Simulation summary

With HSE, we obtain for chalcopyrite CuInSe2 [No. 122] (at 1 GPa) a calculated minimum vertical band gap of 0.798 eV. In the lab, CuInSe2 (chalcopyrite, I-42d) at ambient pressure shows a band gap of 1.04 eV. With HSE, we obtain for CaTl2Br4 [C2/m] a calculated minimum vertical band gap of 4.339 eV. Calculations on Sc4La3BiO12 [No. 1] with HSE yield a calculated minimum vertical band gap of 4.697 eV. Calculations on La3YAs4 [Cmmm] (on the lattice of La3YSb4) with HSE yield a calculated minimum vertical band gap of 0.310 eV. With HSE, we obtain for ordered Sn0.25Si0.75 [No. 166] ((0001) in-plane biaxial strain of +3%) a calculated minimum vertical band gap of 0.549 eV. Calculations on K2NaInI4 [No. 10] with HSE yield a calculated minimum vertical band gap of 3.579 eV. Calculations on In2Al2As3P [R3m] with r2SCAN+SOC yield a calculated minimum vertical band gap of 1.109 eV. Calculations on CsRbLi2Zn2O4 [No. 21] with HSE yield a calculated minimum vertical band gap of 4.101 eV. Calculations on BaScSe2F [P4/mmm] (on the lattice of BaScS2F) with HSE yield a calculated minimum vertical band gap of 2.003 eV. With WC, we obtain for BeZnTe2 [No. 26] a calculated minimum vertical band gap of 1.905 eV. Calculations on YAlO3 [No. 62] (-2.4% (001) biaxial strain, out-of-plane dimension fixed) with GGA-PBEsol yield a calculated minimum vertical band gap of 5.572 eV. Calculations on Rb2AgF3 [No. 71] with HSE yield a calculated minimum vertical band gap of 4.104 eV. Calculations on half-Heusler TaIrGe with HSE yield a calculated minimum vertical band gap of 2.498 eV. Calculations on AgInSTe [No. 24] with r2SCAN-L yield a calculated minimum vertical band gap of 0.581 eV. Calculations on Sb2S2Se [No. 166] (at 1.5 GPa) with LDA yield a calculated minimum vertical band gap of 0.226 eV. In experiments on Sb2S2Se (alloy, Pnma), the band gap is 1.42 eV (film, optical transmission). Calculations on PbO [No. 44] (+1.6% (001) biaxial strain, out-of-plane dimension fixed) with HSE yield a calculated minimum vertical band gap of 2.515 eV. As measured, unstrained PbO (P4/nmm) has a smallest direct gap of 2.84 eV (300 K, optical absorption).